According to PBEsol, TiPdGe in P-6m2, No. 187 has a formation energy from the elements of -0.71 eV/atom.
At the PBEsol level, MnCu2SO6 in R3, No. 146 (remark: doubtful) shows a density of states within about 0.2 eV of the Fermi energy of 0.349 states/eV per atom, a near-E_F spin polarization of 92.79 % and a largest on-site spin moment of 4.034 μB.
According to r²SCAN, InAl5As3Sb3 in P3m1, No. 156 has a direction-averaged hole mass m_h (harmonic mean) of 0.234 m_0, a G_VRH of 34.95 GPa, a Young's modulus (Voigt–Reuss–Hill average) of 88.10 GPa, a C11 of 113.0 GPa and a C12 of 37.35 GPa.
According to r²SCAN+rVV10, Ca3LuNP2 in Immm, No. 71 has a CBM effective mass of 0.25 m_0.
According to PBEsol+D3(BJ), SiS2 in I4/mcm, No. 140 (in the unit cell of SiSe2) (remark: doubtful: it relaxed to a cell whose proportions differ from the given one's by over 8%) has a CBM effective mass of 0.55 m_0.
According to SevenNet-l3i5 (machine-learned potential), Ti3Ga5 in Pmmm has a G_VRH of 30.89 GPa, a Young's modulus (Voigt–Reuss–Hill average) of 84.28 GPa, a Poisson's ratio (Voigt–Reuss–Hill average) of 0.364, a polycrystalline longitudinal sound velocity of 4.739 km s⁻¹, a S-wave velocity of the polycrystalline material of 2.190 km s⁻¹ and a Debye temperature from elastic constants of 292.3 K.
According to OFR2, MnCo3 in P-6m2, No. 187 (remark: doubtful) has a formation energy from the elements of 0.06 eV/atom.
According to AM05, Ti4InCN2 in P-6m2, No. 187 (in the unit cell of Ti4AlCN2) has a density of states within about 0.2 eV of the Fermi energy of 0.449 states/eV per atom.
According to PBEsol, Ti3VAu2 in Cm, No. 8 has a formation energy from the elements of -0.25 eV/atom.
According to GW (G0W0@r²SCAN), CSe2 in P42/mnm has a computed E_g of 4.20 eV.
In experiments on FePd3 (Pm-3m), the band gap is 0 eV (a metal, no gap). At the r²SCAN level, L12 FePd3 in Pm-3m, No. 221 (AFM stacking of FM (110) layers) shows a computed E_g of 0.00 eV.
According to B1WC, RbLiMoO4 in P63 has a computed E_g of 6.10 eV.
According to PBEsol, Cd2BiSbO6 in R-3 has a formation energy from the elements of -1.31 eV/atom.
According to TASK, Mo2V2STe7 in P3m1, No. 156 has a density of states within about 0.4 eV of the Fermi energy of 0.303 states/eV per atom, a near-E_F spin polarization of 28.03 % and a largest on-site spin moment of 1.646 μB.
At the MACE-MPA-0 (machine-learned potential) level, Hg3Zn3S2Se4 in Cm, No. 8 shows a formation energy from the elements of -0.44 eV/atom.
According to MACE-MPA-0 (machine-learned potential), Sc2Ag in I4/mmm, No. 139 has a bulk elastic modulus of 54 GPa.
At the PBEsol level, Sn3Si4C5 in P3m1, No. 156 shows a formation energy from the elements of 0.84 eV/atom.
According to LDA, ScAu2Zn in Fm-3m, No. 225 has a formation energy from the elements of -0.67 eV/atom.
At the r²SCAN level, ZrFeCo in Imma, No. 74 shows a density of states within about 0.2 eV of the Fermi energy of 0.801 states/eV per atom, a near-E_F spin polarization of -15.78 % and a largest on-site spin moment of 2.514 μB.
When C7H11NO4 (P21) at ambient pressure is measured, the volume is 8.09 Å³/atom (100 K, diffraction). At the HSE06+D3(BJ) level, C7H11NO4 in P21, No. 4 (at p = 2 GPa) shows an atomic volume of 7.3 Å³/atom.
According to r²SCAN, Pb4HgS5 in R-3m, No. 166 has a computed E_g^dir of 0.837 eV.
At the MACE-MPA-0 (machine-learned potential) level, CsInMo2O8 in P-3m1, No. 164 (-2.4% uniaxial strain parallel to [11-20]) shows a total energy per atom referenced to zero strain of 0.796 meV atom⁻¹ and a uniaxial stress (tension positive) of -1.020 GPa.
At the PBEsol+DMFT level, TiSeHBr in R3m, No. 160 shows a maximum dynamically screened moment of a d shell in the paramagnetic state of 0.019 μB and a maximum short-time (τ = 0) d-shell moment of 1.517 μB.
According to rev-vdW-DF2, MgTeMoO6 in P21212, No. 18 (+3% biaxial strain in (001), no Poisson relaxation) has a computed E_g^dir of 3.080 eV.
According to PBEsol, Zr3NbTi2Ge4 in Amm2 (+1.6% biaxial strain in the (100) plane) has an atomic volume of 17.7 Å³/atom.
According to PBEsol, ScZn3AlO6 in R3m, No. 160 (-2.25% biaxial strain in (11-20), no Poisson relaxation) has a total energy per atom referenced to zero strain of 15.72 meV atom⁻¹ and an average in-plane stress (σ_xx + σ_yy)/2 (tensile > 0) of -9.574 GPa.
According to PET-OMAD-S (machine-learned potential), rock-salt ScN in Fm-3m, No. 225 (+1.5% biaxial strain in (110), no Poisson relaxation) has a total energy per atom referenced to zero strain of 7.574 meV atom⁻¹ and an average in-plane stress (σ_xx + σ_yy)/2 (tensile > 0) of 7.182 GPa.
According to HSE06, Be3HgS4 in P-43m, No. 215 has an atomic volume of 16.9 Å³/atom.
According to PBEsol, Re5Fe in Cmmm, No. 65 has a Debye temperature from elastic constants of 413.3 K.
Measurements on Mg2Si (Fm-3m) find a volume of 21.22 Å³/atom (diffraction). According to MS2, Mg2Si in Fm-3m, No. 225 has an atomic volume of 21.0 Å³/atom.
At the PBEsol level, In2Cu2Hf2Se5S in Pm, No. 6 (-3% uniaxial strain parallel to [100]) shows an atomic volume of 22.5 Å³/atom.
As measured, SrCl2 (Fm-3m) has a band gap of 7.5 eV (Cl K and L2). According to evGW0@r²SCAN, fluorite-type SrCl2 has a computed E_g of 8.21 eV.